Simulation summary

Al₂GaPAs₂ (Imm2), (010) face, thickness t = 6.0 Å | DFT-PBE | ionization potential 5.35 eV
SnBiSbTe4 (R3m), sheet, 2 layers | DFT (LDA) (remark: doubtful) | ionization potential 5.09 eV
ferroelectric orthorhombic hafnium oxide, (100) face, thickness t = 7.8 Å | DFT (LDA) | ionization potential 7.41 eV
rhombohedral tungsten disulfide, 2D sheet, 2-layer stack | DFT-PBE (remark: doubtful) | ionization potential 5.06 eV; vs expt.: WS2 (R3m): ionisation energy 5.74 eV (film, 1 layer)
SnSSe (C2/m), sheet, 1 layer | PBEsol+D3(BJ) | ionization potential 6.14 eV
phenacite-type germanium nitride, (0001) face, thickness t = 6.2 Å | DFT-PBE | ionization potential 6.18 eV
In₃PAs₂ (Imm2), (010) face, thickness t = 19.2 Å | DFT-PBEsol | ionization potential 4.90 eV
tetragonal thallium indium diselenide (I4/mcm), (101) face, thickness t = 7.8 Å | HSE06@PBE | ionization potential 5.33 eV
MoTe2, sheet | DFT-PBE | ionization potential 4.88 eV
ZnPS₃ (C2/m), 2D sheet, 3-layer stack | r²SCAN+D3(BJ) | ionization potential 6.29 eV
AlGa₃N₃P (Cm), (010) face, thickness t = 5.0 Å | DFT-r2SCAN | ionization potential 5.53 eV
titanium tin sulfide TiSn₂S₆, 2D sheet | DFT-r2SCAN | ionization potential 6.68 eV
MgSbSe3 (R-3), sheet, 1 layer | PBE+D3(BJ) | ionization potential 5.88 eV
Ga₃AsSb₂ (P3m1), (112̄0) face, thickness t = 4.3 Å | DFT-PBE | ionization potential 4.98 eV
tantalum pentoxide (Cmmm), (010) face, thickness t = 6.5 Å | RPBE | ionization potential 5.44 eV
1T-hafnium disulfide, 2D sheet, 4-layer stack | r²SCAN+rVV10 | ionization potential 6.67 eV
InGaAlN3 (P3m1), (11-20) surface, 9.8 Å film | vdW-DF2 | ionization potential 5.58 eV
ordered Ge₀.₅Si₀.₅O₂ (Pmn2₁), (100) face, thickness t = 7.0 Å | DFT-PBEsol | ionization potential 6.94 eV
wurtzite GeC (P63mc), (10-10) surface, 16.9 Å film, hydrogen-capped | DFT-r2SCAN | ionization potential 4.42 eV
calcium zinc antimonide CaZn₂Sb₂ (P3̄m1), (101̄1) face, thickness t = 13.8 Å | DFT-PBE | ionization potential 3.95 eV
rock-salt rubidium hydride, (110) face, thickness t = 12.6 Å | DFT (LDA) | ionization potential 2.97 eV
gadolinium lanthanum oxide GdLaO₃ (P3m1), (112̄0) face, thickness t = 5.7 Å | DFT-PBEsol | ionization potential 3.66 eV
In₂CO (P6̄m2), (112̄0) face, thickness t = 3.9 Å | DFT (LDA) | ionization potential 5.10 eV
periclase (magnesium oxide), (001) face, thickness t = 10.4 Å | DFT-PBEsol | ionization potential 5.18 eV; vs expt.: MgO (Fm-3m): ionisation energy 9.1 eV (UPS)